DFT results

- NbMo3S8, neutral vacancy on the Mo sublattice (V_Mo) (site 3 of 3) in a sheet, 36 atoms per supercell: r²SCAN+rVV10 density of states within about 0.4 eV of the Fermi level 0.372 states/eV per atom
- Fe3Co4Pt2Ni (space group P4mm), neutral vacancy on the Co sublattice (V_Co) (site 4 of 4), 40 atoms per supercell: DFT (r2SCAN) (remark: doubtful: the result may have an error that comes from the set-up or the analysis) mean outward shift of the defect site's first shell of neighbours -0.046 Å
- InSnCrF6 (space group P3), nanosheet, 1-layer slab: HSEsol (remark: doubtful) electron affinity 4.54 eV
- Cu6Zn6In (space group C2/m), neutral Cu antisite on the Zn site (Cu_Zn) (site 3 of 3), 26-atom simulation cell, with respect to the elemental phases: DFT (r2SCAN) formation energy 0.23 eV
- Ta4WTiC6 (space group P3m1), Zr incorporated on the Ta sublattice (Zr_Ta) (site 2 of 4), site fraction 1/16: DFT-PBEsol density of states within about 0.4 eV of the Fermi level 0.313 states/eV per atom
- Pb4ZnSnHg2Te8 (space group C2/m): PET-MAD-S 1.6 (machine-learned potential) formation energy -0.32 eV/atom
- PtPd3Bi8 (space group R-3), (0001) surface plane, 11.7 Å slab: optB88-vdW density of states within about 0.2 eV of the Fermi level 0.461 states/eV per atom
- MnFe2Co3 (space group Cmmm), (0 1 0) surface plane, 12.0 Å slab: hybrid DFT (HSE06) calculated band gap 0.00 eV
- LaIr4Ge6 (space group I-42m), (001) surface, 8.9 Å film: DFT-PBEsol work function 4.71 eV
- Cd3ZnSTe3 (space group R3m), neutral interstitial Te (Te_i), 32 atoms per supercell: hybrid DFT (HSE06) calculated widest gap near the Fermi level 1.409 eV, calculated gap between filled and empty levels 1.409 eV
- Cs2AgPbBr5Cl (space group I4mm): DFT (r2SCAN) density of states within about 0.4 eV of the Fermi level 0.165 states/eV per atom, shear modulus (Hill average) 10.68 GPa, Young's modulus (Hill average) 28.23 GPa, highest zone-centre vibration of the computed cell 199.3 cm⁻¹, energy of mixing from Cs2AgPbCl6 and Cs2AgPbBr6 in the I4/m structure 2.415 meV/atom, Poisson's ratio (Hill average) 0.322
- V4SnC2Se (space group P-6m2): SevenNet-l3i5 (machine-learned potential) elastic constant C44 59.97 GPa, Poisson's ratio (Hill average) 0.345, longitudinal speed of sound in a polycrystal 5.878 km/s, transverse speed of sound in a polycrystal 2.860 km/s, elastic Debye temperature 406.2 K
- Ni2Cu7 (space group P-31m), (10-10) surface, 11.2 Å film: hybrid DFT (HSE06) work function 4.33 eV
- PuPt2 (space group Fd-3m): DFT (r2SCAN) density of states within about 0.4 eV of the Fermi level 1.591 states/eV per atom, spin polarisation near the Fermi level 71.36 %, largest spin moment on one atom 5.276 μB
- Ti2NbIn (space group Cmcm), (0 0 1) surface plane, 7.1 Å slab: hybrid DFT (HSE06) calculated band gap 0.00 eV
- HfZrTa2Se8 (space group C2/m), nanosheet, 1-layer slab: rVV10 work function 5.03 eV
- Si2CGe (space group C2): DFT-PBEsol formation energy 0.17 eV/atom
- InGa4Al3N8 (space group P3m1), neutral vacancy on the Al sublattice (V_Al) (site 1 of 3), 48 atoms per supercell: DFT-PBEsol (remark: doubtful: the moment doesn't fit the electron count, so bands are partly filled on this k-mesh) net spin moment of the cell 2.761 μB, largest spin moment on one atom 0.432 μB
- BiSb2GaTe6 (space group P1), neutral Te antisite on the Sb site (Te_Sb) (site 2 of 2), 30 atoms per supercell: HSE06+D3(BJ) calculated widest gap near the Fermi level 0.216 eV, calculated gap between filled and empty levels 0.000 eV
- Zn2SnGeN4 (space group I-4), In incorporated on the Zn sublattice (In_Zn) (site 1 of 2), site fraction 1/8: SevenNet-0 (machine-learned potential) substitution energy 0.41 eV
- Zr2NiAsP (space group P6_3/mmc): PBEsol+DMFT largest lasting moment of a d shell in the paramagnet 0.033 μB, largest instantaneous moment of a d shell 0.967 μB
- RuCo2PtAl4 (space group Cmmm): HSEsol density of states within about 0.4 eV of the Fermi level 0.223 states/eV per atom
- CsRbO (space group R3m): DFT-PBEsol volume 32.5 Å³/atom
- AgAlO2 (space group P63/mmc): hybrid DFT (HSE06) lattice constant a 2.888 Å, lattice constant c 12.22 Å [measured: a = 2.896, c = 12.219 Å (structure determination)]
- HfTi2SiC4 (space group P3m1): PET-MAD-S 1.6 (machine-learned potential) lowest optical phonon at the zone centre (negative if imaginary) 85.04 cm⁻¹
- SnGe6Se3Te4 (space group Cm), neutral vacancy on the Se sublattice (V_Se) (site 1 of 3), 42-atom simulation cell, with respect to the elemental phases: vdW-DF-cx (remark: doubtful: it includes the strain energy of another functional's geometry) formation energy 2.91 eV
- CaSiN2 (space group Pna21), As substituting for N (site 2 of 2), 1 in 16: BLYP calculated widest gap near the Fermi level 2.816 eV, calculated gap between filled and empty levels 2.816 eV [measured: undoped CaSiN2 (Pbca): optical gap = 4.5 eV (at an unstated temperature, by diffuse reflectance)]
- HfZrS2Se2, Bi incorporated on the Zr sublattice (Bi_Zr) in a sheet, doped with 16.7% bismuth: hybrid DFT (HSE06) calculated widest gap near the Fermi level 1.689 eV, calculated gap between filled and empty levels 0.000 eV
- Cs2KAu3C6 (space group C2/m): hybrid DFT (HSE06) volume 28.6 Å³/atom
- Cr2TaNbC4 (space group R-3m), (11-20) surface, 7.7 Å film: hybrid DFT (HSE06) density of states within about 0.2 eV of the Fermi level 0.263 states/eV per atom, spin polarisation near the Fermi level 29.91 %, largest spin moment on one atom 2.671 μB
- VRh2Pt (space group Ama2), neutral vacancy on the Rh sublattice (v_Rh) (next to 2 Pt, 6 Rh and 4 V), 32-atom simulation cell, with respect to the elemental phases: DFT (r2SCAN) formation energy 2.14 eV
- ScHfIrRh (space group F-43m): DFT (r2SCAN) lattice constant a 6.475 Å